Simulation summary

PBEsol run on tetragonal SnSi2 in I-4m2, no. 119, +1.6% biaxial strain in the (110) plane, other dimensions held (remark: without LO-TO splitting) finished: highest zone-center phonon frequency = 423 cm-1
PET-OMat-S (machine-learned potential) run on orthorhombic PbZrO3 in Amm2, no. 38, at 3 GPa (remark: without LO-TO splitting) finished: highest zone-center phonon frequency = 555 cm-1
PET-OMat-S (machine-learned potential) run on HfZr2CrF12 in R-3m (remark: without LO-TO splitting) finished: highest zone-center phonon frequency = 566 cm-1
PBEsol run on Mg4CdO5 in Immm, at 2 GPa (remark: without LO-TO splitting) finished: highest zone-center phonon frequency = 616 cm-1
rev-vdW-DF2 run on hexagonal MoSeTe in P63mc, no. 186, at 8 GPa (remark: without LO-TO splitting) finished: highest zone-center phonon frequency = 331 cm-1
r2SCAN run on trigonal Al3NPAs in P3m1, no. 156, +2% biaxial strain in the (0001) plane, other dimensions held (remark: without LO-TO splitting) finished: highest zone-center phonon frequency = 682 cm-1
PBEsol run on cubic AgPb in Pm-3m, no. 221 (remark: without LO-TO splitting) finished: highest zone-center phonon frequency = 83 cm-1
MACE-MPA-0 (machine-learned potential) run on B2 KBr (remark: without LO-TO splitting) finished: highest zone-center phonon frequency = 77 cm-1; vs observed: KBr (Fm-3m): highest zone-centre phonon 115 cm⁻¹ (film, far-infrared transmission)
LDA run on rhombohedral AlBAs2 in R3m, no. 160, +1.5% uniaxial strain along [0001] (remark: without LO-TO splitting) finished: highest zone-center phonon frequency = 624 cm-1
SevenNet-l3i5 (machine-learned potential) run on monoclinic Sc2CoRuO6 in C2/m, no. 12 (remark: without LO-TO splitting) finished: highest zone-center phonon frequency = 595 cm-1
PBE+D3(BJ) run on hexagonal WMoS4 in P-6m2, no. 187, +2% uniaxial strain along [11-20], other dimensions held (remark: without LO-TO splitting) finished: highest zone-center phonon frequency = 462 cm-1
rVV10 run on rhombohedral InSbSe3 in R3m, no. 160, -1.5% biaxial strain in the (0001) plane (remark: without LO-TO splitting) finished: highest zone-center phonon frequency = 198 cm-1
PBE run on CuAu-ordered InGaSb2 in P-4m2 (remark: without LO-TO splitting) finished: highest zone-center phonon frequency = 194 cm-1
r2SCAN run on tetragonal TaAg in P4/nmm, no. 129, on the lattice of ZrAg (remark: without LO-TO splitting) finished: highest zone-center phonon frequency = 140 cm-1
PBEsol run on wurtzite GaAs in P63mc, no. 186, +1.5% biaxial strain in the (0001) plane (remark: without LO-TO splitting) finished: highest zone-center phonon frequency = 262 cm-1; vs observed: GaAs (P63mc): highest zone-centre phonon 267 cm⁻¹ (nanostructure, Raman scattering at room temperature)
PBE+D3(BJ) run on VSe2 in P-3m1 (remark: not the ground state; without LO-TO splitting) finished: highest zone-center phonon frequency = 349 cm-1